Simulation summary

Calculations on In2NNi6 (Fm-3m) with SevenNet-0 (machine-learned potential) yield a speed of sound (longitudinal, polycrystalline) of 5.203 km/s, a polycrystalline shear wave velocity of 2.162 km/s and an elastic Debye temperature θD of 316.5 K. Calculations on Y5Rh2Pt (Fmmm) with MS-B86bl yield an average DOS within approximately ±0.4 eV of the Fermi level of 0.799 states/eV per atom. With DFT (PBEsol), we obtain for MgSe3TeZn3 (P3m1) an elastic Debye temperature θD of 242.7 K. With DFT-LDA, we obtain for AlMn2W (110) (Fm-3m) (8.3 Å slab) an average DOS within approximately ±0.2 eV of the Fermi level of 0.885 states/eV per atom, a near-EF spin polarization of -21.40 % and a largest atomic spin magnetic moment of 1.813 μ_B. Calculations on N substituting for Si in BaSi2 (P4332) (3.12% N) with r2SCAN+D3(BJ)-ATM yield a calculated highest occupied to lowest unoccupied eigenvalue gap of 0.000 eV. Calculations on a film, in (010) orientation, of Ag5AlLa6 (~8 Å slab cut parallel to {110} of the cubic parent structure, with Zn occupying the outermost Ag sites) with HSE12s yield a WF of 3.05 eV. Calculations on ClOPu (100) (P4/nmm) (7.9 Å slab) with DFT (PBEsol) (remark: doubtful) yield an average DOS within approximately ±0.2 eV of the Fermi level of 1.943 states/eV per atom and a near-EF spin polarization of 100 %. Calculations on Co3NiTi8 (C2/m) with MACE-MPA-0 (machine-learned potential) yield a compression modulus of 151 GPa. With hybrid DFT (HSE06), we obtain for CuO14S2ScTe2Y (P1) a magnetic moment per atom of 0.05 μB per atom. With DFT (r2SCAN), we obtain for a neutral Cu monovacancy (VCu) (4-fold site) in Ba2Cu3PdSb4 (P-4m2) (cell size N_atoms = 30) an average outward breathing displacement of the defect's nearest neighbours of 0.091 angstrom and a max. displacement of host atoms of 0.137 angstrom. Calculations on the (101) surface of Rb2TeCl6 (I4/m) (17.7 Å film) with hybrid DFT (HSE06) yield a calculated Eg of 3.55 eV. When bulk Rb2TeCl6 (Fm-3m) is measured, the optical gap is 2.38 eV (300 K, diffuse reflectance). Calculations on CdHfPt (P2_1/m) with PET-OMat-S (machine-learned potential) yield a cell volume per atom of 19.0 Å^3/atom. With DFT (r2SCAN), we obtain for neutral O in an interstitial position (O_i) in F4KMn (P2_1/c) (cell size N_atoms = 24) a net magnetic moment of the simulation cell (spin only) of 16 μ_B and a largest atomic spin magnetic moment of 3.417 μ_B. With DFT (r2SCAN), we obtain for a neutral Ba monovacancy (VBa) in Ba2FeHfO6 (Fm-3m) (cell size N_atoms = 30) an average outward breathing displacement of the defect's nearest neighbours of 0.035 angstrom and a max. displacement of host atoms of 0.116 angstrom. Calculations on ordered TiIn0.8Al0.2 (101) (P4/mmm) (8.7 Å slab) with HSE12s yield an average DOS within approximately ±0.2 eV of the Fermi level of 0.553 states/eV per atom. Calculations on the (110) surface of Fe2PtPdNi2 (P4/mmm) (7.4 Å film) with SevenNet-l3i5 (machine-learned potential) yield a γ_surf of 1.89 J/m². With DFT (r2SCAN), we obtain for Ga incorporated on the Ge sublattice (GaGe) in AgGe2PdSr (I-4m2) (site fraction 1/10) a substitutional energy of -0.02 eV. Calculations on a film, in (110) orientation, of AuHfPt2 (thickness of about 12 Å, with substitution of the outermost Au by Cu) with mBEEF yield a WF of 4.67 eV. Calculations on Pt2RhZn (100) (I4/mmm) (7.7 Å slab) with hybrid DFT (HSE06) yield an average DOS within approximately ±0.2 eV of the Fermi level of 0.433 states/eV per atom, a near-EF spin polarization of -17.51 % and a largest atomic spin magnetic moment of 0.797 μ_B. With WC, we obtain for the (10-10) surface of PdNiCu2 (R-3m) (6.7 Å film) a magnetic moment per atom of 0.12 μB per atom. Calculations on Gd3YSc4O12 (Pm) with hybrid DFT (HSE06) yield a reciprocal of the direction-averaged inverse hole effective mass of 0.979 m0, a largest atomic spin magnetic moment of 6.931 μ_B and a ΔH_mix relative to GdScO3 (Pnma) and YScO3 (Pnma) of 0.581 meV per atom. Calculations on HfNiPd (I4mm) with DFT-LDA yield a calculated Eg of 0.00 eV. Calculations on CuGaO3SSr2 (100) (P4/nmm) (5.8 Å slab) with r2SCAN+D4 (remark: doubtful: the gap is so narrow that the bands may be crossed or inverted) yield a calculated Eg of 0.03 eV. In experiments on bulk CuGaO3SSr2 (P4/nmm), the band gap is 2.43 eV (powder, diffuse reflectance). With SevenNet-0 (machine-learned potential), we obtain for epsilon1-Cu3Ge (001) (9.0 Å slab) a γ_surf of 0.78 J/m².